{"compound": "TiAg2Sb", "space_group": "P4/mmm", "method": "BLYP", "density of states N(E) averaged over approximately EF ± 0.2 eV [states/eV per atom]": 0.795, "average Fermi velocity [10⁵ m/s]": 3.042}
{"compound": "Li2PdF3Br", "space_group": "Amm2", "method": "AM05", "density of states N(E) averaged over approximately EF ± 0.2 eV [states/eV per atom]": 0.446}
{"compound": "VWRhPt", "space_group": "Pmmm", "system": "shear strain of +4.5% between the [100] and [001] directions", "method": "DFT-PBEsol", "density of states N(E) averaged over approximately EF ± 0.2 eV [states/eV per atom]": 0.553, "average Fermi velocity [10⁵ m/s]": 5.735, "energy difference ΔE with respect to the unstrained lattice [meV per atom]": 17.05, "τ [GPa]": 8.672}
{"compound": "Sn4PbGeSi2", "space_group": "Cm", "system": "+3% biaxial strain in the (001) plane", "method": "DFT-HSE06", "density of states N(E) averaged over approximately EF ± 0.2 eV [states/eV per atom]": 0.045, "energy difference ΔE with respect to the unstrained lattice [meV per atom]": 14.43, "mean in-plane normal stress in the tension-positive convention [GPa]": 2.529}
{"compound": "ZrWSi", "space_group": "Ima2", "method": "rSCAN", "density of states N(E) averaged over approximately EF ± 0.2 eV [states/eV per atom]": 0.515}
{"compound": "ZrWN2", "space_group": "P-6m2", "method": "DFT (LDA)", "density of states N(E) averaged over approximately EF ± 0.2 eV [states/eV per atom]": 0.391, "average Fermi velocity [10⁵ m/s]": 5.867}
{"compound": "PrAgO", "space_group": "P4/nmm", "method": "PBEsol+U", "density of states N(E) averaged over approximately EF ± 0.2 eV [states/eV per atom]": 0.166, "spin polarisation of the electronic states near the Fermi level [%]": -21.02, "largest atomic spin magnetic moment [Bohr magnetons]": 1.909}
{"compound": "Ta2Tl", "space_group": "I4/mmm", "method": "DFT-HSE06", "density of states N(E) averaged over approximately EF ± 0.2 eV [states/eV per atom]": 0.498, "average Fermi velocity [10⁵ m/s]": 5.518}
{"compound": "FeAl", "space_group": "Imma", "system": "(001) in-plane biaxial strain of +1%", "method": "DFT-r2SCAN", "density of states N(E) averaged over approximately EF ± 0.2 eV [states/eV per atom]": 0.541, "average Fermi velocity [10⁵ m/s]": 4.045, "spin polarisation of the electronic states near the Fermi level [%]": -52.24, "largest atomic spin magnetic moment [Bohr magnetons]": 2.451, "energy difference ΔE with respect to the unstrained lattice [meV per atom]": 2.247, "mean in-plane normal stress in the tension-positive convention [GPa]": 2.793, "measured": "unstrained FeAl (Pm-3m): ordered moment 0 μB (for Fe)"}
{"compound": "HfPdZn4", "space_group": "P6/mmm", "method": "DFT-r2SCAN", "density of states N(E) averaged over approximately EF ± 0.2 eV [states/eV per atom]": 0.266, "free-carrier plasma energy averaged over all directions [eV]": 4.731, "intraband plasma energy for polarisation parallel to the basal plane [eV]": 4.438, "ħω_p,c [eV]": 5.267, "directionally averaged resistivity–mean free path product [10⁻¹⁶ Ω m²]": 16.65, "in-plane ρλ product [10⁻¹⁶ Ω m²]": 18.69}
{"compound": "FeSb2", "space_group": "I4/mcm", "method": "r²SCAN+rVV10", "density of states N(E) averaged over approximately EF ± 0.2 eV [states/eV per atom]": 0.453, "spin polarisation of the electronic states near the Fermi level [%]": -24.61, "largest atomic spin magnetic moment [Bohr magnetons]": 2.816}
{"compound": "ZrRh2", "space_group": "Fd-3m", "method": "vdW-DF-cx", "density of states N(E) averaged over approximately EF ± 0.2 eV [states/eV per atom]": 1.044}